As measured, unstrained MgSnN2 (alloy, Fm-3m) has a band gap of 2.3 eV. the magnesium tin nitride MgSnN2 (P3m1, trigonal) (constrained to the MgGeN2 lattice) was studied in WC, where its computed bandgap equals 0.15 eV.
B2NP (P3m1, trigonal) was studied in HSE06, where its computed bandgap equals 0.99 eV.
rhombohedral FeF3 (R-3c, rhombohedral) (+1.12% shear, axes [11-20] and [1-100]) was studied in PBEsol, where its computed bandgap equals 1.61 eV.
Within SCAN, the Na-Au-Bi compound NaAu4Bi2 (R-3m, rhombohedral) is found to have a computed bandgap of 0.00 eV.
ordered AlAs0.25Sb0.75 (P-4m2, tetragonal) was studied in PBE, where its computed bandgap equals 0.87 eV.
Within HSE06@PBE, the strontium aluminum zirconium oxide SrAl6ZrO12 (C2, monoclinic) ((100)-plane biaxial strain: -2%) is found to have a computed bandgap of 5.59 eV.
Within WC, fcc ErH2 is found to have a computed bandgap of 0.00 eV.
the tantalum niobium titanium nitride TaNbTiN3 (P-6m2, hexagonal) was studied in revTPSS, where its computed bandgap equals 0.00 eV.
the barium zirconium titanium oxide Ba3ZrTi2O9 (P4/mmm, tetragonal) was studied in PBE, where its computed bandgap equals 1.83 eV.
ordered InP0.5Sb0.5 (P3m1, trigonal) ((0001)-plane biaxial strain: -1%) was studied in SCAN, where its computed bandgap equals 0.00 eV.
Within PBEsol, the titanium tantalum tungsten silicide TiTaWSi6 (P2, monoclinic) is found to have a computed bandgap of 0.00 eV.
Within HSE06@PBE, the tin zinc oxide SnZnO2 (P4mm, tetragonal) is found to have a computed bandgap of 2.19 eV.
Experimentally, Mn (phase not stated) has a band gap of 0 eV (a metal, no gap). Within rSCAN, hexagonal close-packed Mn is found to have a computed bandgap of 0.00 eV.
In the lab, unstrained BaZr0.5Ti0.5O3 (alloy, Pm-3m) shows a band gap of 3.3 eV (diffuse reflectance). Within PBEsol, ordered BaZr0.5Ti0.5O3 (P4/mmm, tetragonal) (+3% strain applied along the [001] axis) is found to have a computed bandgap of 1.78 eV.
Within PBEsol, WPb2 (P6222) (+2% biaxial strain in the (0001) plane, other dimensions held) is found to have a computed bandgap of 0.00 eV.
ordered Mo0.25W0.75 (P2/m, monoclinic) was studied in PBE, where its computed bandgap equals 0.00 eV.
Within HSE06@PBE, Sn3S2Se4 (C2/m, monoclinic) (33% unlike-species pairs, C2/m ordering) is found to have a computed bandgap of 1.11 eV.
the scandium tantalum oxide ScTaO4 (P-1, triclinic) (+1.5% strain applied along the [100] axis) was studied in PBEsol, where its computed bandgap equals 3.38 eV.
Within PBE, LaScHf2O7 (C2) is found to have a computed bandgap of 4.36 eV.
Within HSE06@PBE, Al3P2As (Cc, monoclinic) is found to have a computed bandgap of 2.20 eV.
ordered Zn0.5Cd0.5Al2O4 (F-43m, cubic) was studied in HSE06, where its computed bandgap equals 5.04 eV.
Within HSEsol, ordered AlAs0.75Sb0.25 (Amm2, orthorhombic) (constrained to the Ga4As3Sb lattice) is found to have a computed bandgap of 1.38 eV.
In the lab, GaSb0.5As0.5 (alloy, F-43m) at ambient pressure shows a band gap of 0.81 eV. Within PBE, CuAu-ordered GaSb0.5As0.5 (4 GPa) is found to have a computed bandgap of 0.00 eV.
A freestanding sheet of titanium chloride TiCl3 was studied in HSE06, where its computed bandgap equals 2.60 eV.
Within r²SCAN, Cd3Sn2MgO6 (P4mm) (at 6 GPa) is found to have a computed bandgap of 0.51 eV.
Within rVV10, NbWTa2S3Te3Se2 (P3m1, trigonal) ((0001)-plane biaxial strain: -3%) is found to have a computed bandgap of 0.00 eV.
Within PBEsol0, the rubidium tin oxide Rb4SnO4 (P-1, triclinic) (+2% strain applied along the [100] axis) is found to have a computed bandgap of 4.30 eV.
Within PBE, ordered W0.75Mo0.25Si2 (P2/m, monoclinic) (+2.4% [001] uniaxial strain, lateral dimensions fixed) is found to have a computed bandgap of 0.00 eV.
As measured, unstrained MgF2 (P42/mnm) has a band gap of 12.4 eV (reflectance). Within HSE06, rutile MgF2 (P42/mnm, tetragonal) (-0.8% strain applied along the [110] axis) is found to have a computed bandgap of 9.18 eV.
FeB-type HfSi (Pnma, orthorhombic) was studied in AM05, where its computed bandgap equals 0.00 eV.
In the lab, unstrained TiO2 (brookite, Pbca) shows a band gap of 3.3 eV. brookite (TiO2) (under biaxial strain of +2.4% in the (001) plane, other dimensions fixed) was studied in HSE06, where its computed bandgap equals 3.75 eV.
Within PBE0@PBE, alpha-CaAlF5 (+4.5% shear, axes [001] and [010]) is found to have a computed bandgap of 10.17 eV.